Ag2SeBr6 (space group #225) / GGA-PBEsol (remark: without LO-TO splitting) / ω_max(Γ): 235 cm-1
Fe3Mn (space group #65) / LDA (remark: without LO-TO splitting) / ω_max(Γ): 286 cm-1
Ti3S2Se4 (space group #164) / rev-vdW-DF2 (remark: doubtful: it includes the strain energy of another functional's geometry) / ΔHf: -1.27 eV/atom
MgTe (space group #181) / PET-OMat-S+D3(BJ) (machine-learned potential) / volume: 28.9 Å^3/atom [measured: MgTe (P63mc): volume = 33.00 Å³/atom (diffraction)]
c-BN, under uniaxial strain of -1.2% in the [110] direction / non-SCC DFTB (tight binding) / lowest optical phonon frequency at Γ (imaginary shown as negative): 864.0 cm-1
Cd2RbKO3 (space group #166), at 3 gigapascals / GGA-PBE / relative change in volume ΔV/V0: -19.64 %
Hf2ScKO6 (space group #121) / LAK / volume: 12.8 Å^3/atom
RbO (space group #225) / WC / volume: 21.9 Å^3/atom
Zn5MgS6 (space group #25) / GGA-PBE / ΔHf: -0.93 eV/atom
Ni5Ir2CoSi8 (space group #6) / GGA-PBEsol / theoretical VBM–CBM gap: 0.00 eV
CuLi3O3 (space group #136), under biaxial strain of -3% in the (001) plane / GGA-PBE / unit-cell parameter a: 8.508 Å / length of lattice vector c: 3.716 Å / ρ: 3.268 g/cm3 / average nearest-neighbor distance: 1.868 Å / shortest center-to-vertex distance in the Cu coordination polyhedron: 1.834 Å / maximum first-shell Cu–neighbour separation r_max: 1.878 Å [measured: unstrained CuLi3O3 (Li3AuO3 type, P42/mnm): a = 8.71, c = 3.58 Å (powder, X-ray diffraction), density = 3.17 g/cm³ (powder)]
Zr6GaSn (space group P-6m2), -3% biaxial strain in the (0001) plane / GGA-PBEsol (remark: doubtful: the average over energy may be far from the value at the Fermi level itself, and can even change the other way) / electronic density of states near the Fermi level (within about 0.2 eV): 0.635 states/eV per atom